DFT results

Measurements on unstrained SiO2 (P3121) find a volume of 12.58 Å³/atom (diffraction). Vashishta (force field) predicts that alpha-quartz silica (biaxially strained by -0.5% in the (0001) plane) has a volume of 12.5 Å³/atom. PET-OMAD-S (machine-learned potential) gives AlAs3Sb2 (P3m1, No. 156) a volume of 30.4 Å³/atom. DFT (PBEsol) gives ordered In0.75Ga0.25Te (I422, No. 97) (biaxially strained by -1.5% in the (110) plane) a volume of 28.8 Å³/atom. When In (I4/mmm) is measured, the volume is 25.49 Å³/atom (diffraction). r2SCAN meta-GGA predicts that indium (In) (I4/mmm, No. 139) has a volume of 26.3 Å³/atom. PBE+U predicts that Fe2Li2O6Te (C2/m, No. 12) has a volume of 11.5 Å³/atom. DFT (PBE) predicts that Sc2GaBi3 (P-6m2) (-0.75% biaxial strain in the (11-20) plane) has a volume of 28.8 Å³/atom. Measurements on NbAs2 (C2/m) find a volume of 18.01 Å³/atom (295 K, diffraction). r2SCAN meta-GGA gives niobium diarsenide (NbAs2) (I4/mmm, No. 139) a volume of 16.7 Å³/atom. DFT (PBE) predicts that C3Nb2Ta (I4/mmm, No. 139) has a volume of 11.3 Å³/atom. As measured, unstrained YB2 (P6/mmm) has a volume of 11.98 Å³/atom (diffraction). DFT (PBE) gives AlB2-type yttrium diboride (biaxially strained by +2% in the (0001) plane) a volume of 12.5 Å³/atom. DFT (PBEsol) gives ordered TiSi0.625Ge0.375 (Pm, No. 6) (+1% axial strain in the [010] direction) a volume of 15.4 Å³/atom. SCAN predicts that ordered Na0.5Li0.5Ta0.5Nb0.5O3 (R3, No. 146) has a volume of 11.4 Å³/atom. PET-OMat-S (machine-learned potential) predicts that BiO6SbTi2 (Cm, No. 8) has a volume of 14.0 Å³/atom. PET-MAD-S 1.6 (machine-learned potential) gives ordered Ge0.2Si0.8 (R-3m, No. 166) (+0.75% axial strain in the [1-100] direction) a volume of 20.7 Å³/atom. PET-OMat-S (machine-learned potential) predicts that MnSnTi2 (Fm-3m, No. 225) has a volume of 16.6 Å³/atom. When unstrained WO3 (P21/c) is measured, the volume is 13.24 Å³/atom (diffraction). DFT (PBE) gives cubic tungsten trioxide (+1.5% axial strain in the [111] direction) a volume of 14.0 Å³/atom. DFT (PBEsol) predicts that F6HgPt (R-3m, No. 166) (remark: doubtful) has a volume of 15.3 Å³/atom. r2SCAN meta-GGA predicts that In2NAs (Cm) has a volume of 21.3 Å³/atom. DFT (PBEsol) predicts that K2NiF4-type strontium orthostannate (I4/mmm, No. 139) has a volume of 14.8 Å³/atom. r2SCAN meta-GGA predicts that ordered Li2CdSn0.5Ge0.5S4 (Pm, No. 6) (under 0.5 GPa) has a volume of 21.8 Å³/atom. DFT (PBE) predicts that Mo2TaW (P2/m, No. 10) (biaxially strained by -1% in the (001) plane) has a volume of 16.3 Å³/atom. As measured, Cs2SnCl6 (Fm-3m) has a volume of 30.78 Å³/atom (diffraction). DFT (PBEsol) predicts that vacancy-ordered double perovskite cesium hexachlorostannate has a volume of 30.8 Å³/atom. DFT (PBEsol) predicts that C8Si7Zr (Pm, No. 6) has a volume of 11.0 Å³/atom. r2SCAN+D4 gives ordered In0.5Ga0.5S0.5Se0.5 (P3m1, No. 156) a volume of 25.5 Å³/atom. Experiment gives SnO2 (P42/mnm) at ambient pressure a volume of 11.97 Å³/atom (diffraction). DFT (PBEsol) predicts that rutile tin dioxide (under 6 GPa) has a volume of 12.2 Å³/atom. PET-OMat-S (machine-learned potential) gives CoTe2Zn (P-3m1, No. 164) (+0.75% axial strain in the [11-20] direction) a volume of 20.6 Å³/atom. MACE-MPA-0+D3(BJ) (machine-learned potential) gives AsB2Sb (R3m, No. 160) (+1% axial strain in the [0001] direction) a volume of 15.9 Å³/atom. SevenNet-0 (machine-learned potential) gives ordered MgSn0.5Ge0.5O3 (R3, No. 146) (under 8 GPa) a volume of 10.4 Å³/atom. In experiments on Cu (Fm-3m), the volume is 11.81 Å³/atom (diffraction). r2SCAN meta-GGA predicts that Cu (Fm-3m) has a volume of 11.4 Å³/atom. PBE+SOC predicts that C2SiZr (P63mc, No. 186) has a volume of 13.5 Å³/atom. Measurements on unstrained Bi2WO6 (Pca21) find a volume of 13.55 Å³/atom (diffraction). PET-OMat-S (machine-learned potential) gives bismuth tungstate (Bi2WO6) (Cmce, No. 64) (+2% axial strain in the [001] direction) a volume of 14.1 Å³/atom. DFT (PBE) gives HfS4Sn (R-3m, No. 166) a volume of 22.3 Å³/atom. PET-OMat-S (machine-learned potential) gives MgSSnTe (P4/mmm, No. 123) (under 2 GPa) a volume of 25.1 Å³/atom.